Simulation summary

| Crystal | Space group | Case | Theory | Remark | Volume [A^3/atom] | measured |
|---|---|---|---|---|---|---|
| rhombohedral Mg$_{4}$ZnO$_{5}$ | R$\bar{3}$m | -1% [0001] uniaxial strain | DFT-PBEsol | - | 9.4 | - |
| orthorhombic BN | Fmm2 | -1.2% [100] uniaxial strain | rVV10 | - | 9.0 | unstrained BN (F-43m): volume = 5.91 Å³/atom (diffraction) |
| tetragonal Ta$_{3}$Mo | P4/mmm | -0.75% (001) biaxial strain | EAM (force field) | - | 17.2 | - |
| Al4PAs3 | P-4m2 | - | DFT-r2SCAN | - | 22.3 | - |
| monoclinic In$_{3}$Al$_{3}$Sb$_{3}$PAs$_{2}$ | Cm | under 2 GPa | DFT-PBE | - | 28.1 | - |
| TiO2 | P42/nmc | - | RPBE | - | 10.8 | TiO2 (P42/mnm): volume = 10.41 Å³/atom (diffraction) |
| orthorhombic HfTaGeO$_{6}$ | Imm2 | - | DFT-r2SCAN | - | 10.2 | - |
| α-quartz SiO2 | P3221 | - | MACE-MPA-0 (machine-learned potential) | - | 13.4 | volume = 12.58 Å³/atom (298 K, diffraction) |
| orthorhombic SrNd$_{3}$Ni$_{2}$O$_{8}$ | Amm2 | - | PBE+U | - | 13.0 | - |
| hexagonal InNbC$_{2}$ | P6$_{3}$mc | - | DFT-PBEsol | - | 15.1 | - |
| tetragonal B$_{2}$PN | P$\bar{4}$m2 | -1.6% (001) biaxial strain | PET-OMat-S (machine-learned potential) | - | 8.6 | - |
| tetragonal Mg$_{2}$BiVN$_{4}$ | I$\bar{4}$m2 | - | PET-OMat-S (machine-learned potential) | - | 11.5 | - |
| HfTaSi2 | Pmm2 | at 2.5 GPa | DFT-PBE | - | 16.4 | - |
| monoclinic Li$_{5}$Ni$_{2}$Fe$_{5}$O$_{12}$ | C2 | - | PBE+U | - | 9.2 | - |
| Heusler Ni$_{2}$MnSn | Fm$\bar{3}$m | - | DFT-PBEsol | - | 13.2 | volume = 13.85 Å³/atom (diffraction) |
| InGa4As5 | R3m | at 2 GPa | PET-OMat-S (machine-learned potential) | - | 24.2 | - |
| trigonal WMoN$_{2}$ | P$\bar{3}$m1 | -1% (0001) biaxial strain | DFT-PBEsol | - | 9.8 | - |
| hexagonal SnPF | P$\bar{6}$m2 | - | PET-MAD-S 1.6 (machine-learned potential) | - | 16.6 | - |
| ScAlN2 | P3m1 | at 3 GPa | DFT (LDA) | - | 11.7 | - |
| monoclinic Fe$_{2}$SSe | P2$_{1}$/m | - | DFT-PBE | - | 15.4 | - |
| orthorhombic Hf$_{2}$ZrSnO$_{8}$ | Cmmm | - | PET-OMat-S (machine-learned potential) | - | 12.8 | - |
| monoclinic Au$_{2}$Cu$_{3}$NiSn$_{2}$ | Pm | - | DFT-PBE | - | 16.0 | - |
| monoclinic CsP$_{2}$BiSe$_{6}$ | P2$_{1}$ | - | DFT-PBE | - | 32.1 | - |
| hexagonal Ni2In | P63/mmc | - | MACE-MPA-0 (machine-learned potential) | - | 14.1 | volume = 13.56 Å³/atom (diffraction) |
| orthorhombic Sr$_{2}$CuO$_{3}$ | Immm | +0.5% (001) biaxial strain | PET-OMat-S (machine-learned potential) | - | 15.0 | unstrained Sr2CuO3 (Immm): volume = 14.54 Å³/atom (diffraction) |
| hexagonal DyFePt$_{4}$ | P$\bar{6}$m2 | - | PET-OMat-S (machine-learned potential) | - | 17.8 | - |
| trigonal GaVCGe | P3m1 | under 1.5 GPa | DFT-PBEsol | doubtful | 15.3 | - |
| monoclinic ZrBr$_{4}$ | P2/c | +3% (001) biaxial strain | PET-OMat-S+D3(BJ) (machine-learned potential) | - | 33.9 | - |
| tetragonal TaNbS$_{2}$F$_{4}$ | P4/mmm | -3% [100] uniaxial strain | CHGNet 0.3.0 (machine-learned potential) | - | 20.0 | - |
| monoclinic Ag$_{2}$In | Cm | -2.4% (001) biaxial strain | MACE-MPA-0 (machine-learned potential) | - | 19.4 | - |
| B2 TiZn | Pm$\bar{3}$m | - | SevenNet-l3i5 (machine-learned potential) | - | 15.6 | - |
| orthorhombic BaPbZrHfO$_{6}$ | Pmm2 | - | DFT-PBEsol | - | 14.4 | - |